At the DFT-LDA level, orthorhombic Rb2AgSb (space group Cmcm) (remark: doubtful: it includes the strain energy of another functional's geometry) shows a ΔH_f of -0.38 eV per atom.

At the LAK level, tetragonal TiZnRh2 (space group P4/mmm) (remark: doubtful: it includes the strain energy of another functional's geometry) shows a mixing energy relative to TiRh3 and TiZn3 in the Pm-3m structure of -298.1 meV atom⁻¹.

At the AM05+U level, tetragonal LiSr2CoN2 (space group P4_2/mnm) shows a maximum spin magnetic moment on a single atom of 1.812 μ_B.

At the GGA-PBE level, Hf7ZrC4N4 (space group Fmm2) shows an electronic DOS in a window of about ±0.4 eV centered on the Fermi energy of 0.194 states/eV per atom.

At the rev-vdW-DF2 level, a sheet of hexagonal boron nitride (space group P-6m2) (layer count 2) shows an average nearest-neighbor distance of 1.449 Å, a z_max − z_min of the atomic positions of 3.282 Å and a mean interlayer distance of 3.281 Å.

At the HSE06@PBE level, a (110) film of indium antimonide (approximately 12 Å thick) shows a theoretical lowest direct band-gap energy E_dir of 0.899 eV.

At the SCC-DFTB (tight binding) level, the (110) surface of beta-tin Si (space group I41/amd) (10.2 Å film) (remark: doubtful: the k-mesh, or the interpolation on it, may be too coarse) shows an electronic DOS in a window of about ±0.2 eV centered on the Fermi energy of 0.434 states/eV per atom.

At the GGA-PBE level, WNb2VO8 (space group Pmmm) (remark: doubtful: the cell and its end members may not have kept one structure) shows a mixing energy relative to WV3O8 and WNb3O8 in the Pmmm structure of -0.149 meV atom⁻¹.

At the r²SCAN level, Cd at the In position in tetragonal Ag3In2Sn (space group P4/mmm) (1-in-8 replacement) shows a length of lattice vector a of 3.104 Å, a unit-cell edge length c of 12.92 Å, an average nearest-neighbor distance at the 12-coordinate dopant site of 3.041 Å and a volume change per atom of -0.598 %.

According to PBEsol+D3, a (0001) slab of beta-germanium nitride (space group P6_3/m) (thickness t = 7.7 Å) has a theoretical E_gap of 0.85 eV.

In the lab, Na3BiO4 (P2/c) shows a formation enthalpy of -288 kcal/mol, or -1.56 eV/atom (298 K). According to GGA-PBE, monoclinic Na3BiO4 (space group P2/c) has a ΔH_f of -1.39 eV per atom.

According to GGA-PBEsol, neutral interstitial H in wurtzite copper hydride (cell size N_atoms = 48) has a max. displacement of host atoms of 0.376 Å.

Experiment gives GaSb (F-43m) a band gap of 0.7 eV (zincblende, 300 K). According to LAK, gallium antimonide-I has a theoretical largest energy gap near the Fermi level of 0.721 eV and a theoretical ε(lowest unoccupied) − ε(highest occupied) of 0.721 eV.

According to r²SCAN, monoclinic ordered W0.625Mo0.375 (space group C2/m) has an electronic DOS in a window of about ±0.4 eV centered on the Fermi energy of 0.479 states/eV per atom.

At the PET-OMat-S (machine-learned potential) level, orthorhombic ordered Zn0.5Cd0.5As2 (space group F222) shows an average volume per atom of 24.4 Å3/atom.

At the DFT-LDA level, a sheet of MnP2SnSe4S2 shows a magnetization M of 0.50 Bohr magnetons per atom.

At the PW91 level, the (100) surface of beta-Ga2O3 (space group C2/m) (17.9 Å film) (remark: doubtful: it includes the strain energy of another functional's geometry) shows an E_surf of 0.45 J/m2.

According to GLLB-SC, a sheet of Bi3SbTe6 (space group Pm) (1 layer) has a hole effective mass (harmonic mean over directions) of 0.578 m0.

According to GGA-PBE, the (100) surface of GaAlAs2 (space group Pmn21) (12.2 Å film) has an electron affinity (EA) of 4.11 eV.

According to r²SCAN, a (001) slab of monoclinic Cd2P3I (space group C2/c) (thickness t = 3.7 Å) has an E_surf of 0.42 J/m2.

According to r2SCAN+D3(BJ), a (010) slab of orthorhombic aluminum niobate (space group Pbcn) (thickness t = 5.6 Å) (remark: doubtful: it includes the strain energy of another functional's geometry) has an E_surf of 1.07 J/m2.

According to r²SCAN, tetragonal TiSi3O8 (space group P-4) (remark: doubtful: it includes the strain energy of another functional's geometry) has a mixing energy relative to SiO2 and TiO2 in the I-42d structure of 21.53 meV atom⁻¹.

At the GGA-PBEsol level, a neutral N vacancy in Zr3CN2 (space group P-3m1) (24-atom cell) shows an avg. 1NN radial relaxation around the defect (+ outward, − inward) of 0.056 Å and a max. displacement of host atoms of 0.061 Å.

At the PW91 level, a (11-20) slab of trigonal SnGe4C (space group P3m1) (thickness t = 7.7 Å) shows an electronic DOS in a window of about ±0.2 eV centered on the Fermi energy of 0.327 states/eV per atom.

At the MEAM (force field) level, the (10-10) surface of PdNi (space group R-3m) (4.6 Å film) shows an E_surf of 1.53 J/m2.

According to GGA-PBE, a (10-11) slab of rhombohedral SrAg4As2 (space group R-3m) (thickness t = 11.8 Å) (remark: doubtful) has a work function φ of 3.94 eV.

At the PET-OMAD-S (machine-learned potential) level, cubic NbAl12 (space group Im-3) shows a Voigt–Reuss–Hill shear modulus of 34.68 GPa, a Hill-averaged Young's modulus of 92.36 GPa, an elastic stiffness coefficient c11 of 146.1 GPa, an elastic stiffness coefficient c12 of 64.21 GPa, an elastic stiffness coefficient c44 of 31.02 GPa and a Poisson's ratio ν_H in the Hill approximation of 0.332.

According to revPBE+D3(BJ), trigonal zinc silicon nitride (space group P3m1) has a theoretical E_gap of 0.80 eV.

At the PET-OMat-S (machine-learned potential) level, trigonal CdSnMoO6 (space group P312) shows a Voigt–Reuss–Hill shear modulus of 36.69 GPa, a Hill-averaged Young's modulus of 98.44 GPa, an elastic stiffness coefficient c11 of 219.4 GPa, an elastic stiffness coefficient c12 of 122.3 GPa, an elastic stiffness coefficient c13 of 58.72 GPa and an elastic stiffness coefficient c33 of 108.2 GPa.

According to DFT-LDA, monoclinic ordered GeS0.5Se0.5 (space group P2_1/m) has an average volume per atom of 20.1 Å3/atom.

According to r²SCAN, a neutral W vacancy defect (site 1 of 2) in trigonal ordered W0.5Mo0.5N (space group P3m1) (cell size N_atoms = 32) has an electronic DOS in a window of about ±0.4 eV centered on the Fermi energy of 0.347 states/eV per atom.

According to r²SCAN, a neutral P vacancy defect in trigonal B2NP (space group P3m1) (cell size N_atoms = 36) has a theoretical largest energy gap near the Fermi level of 1.093 eV and a theoretical ε(lowest unoccupied) − ε(highest occupied) of 1.093 eV.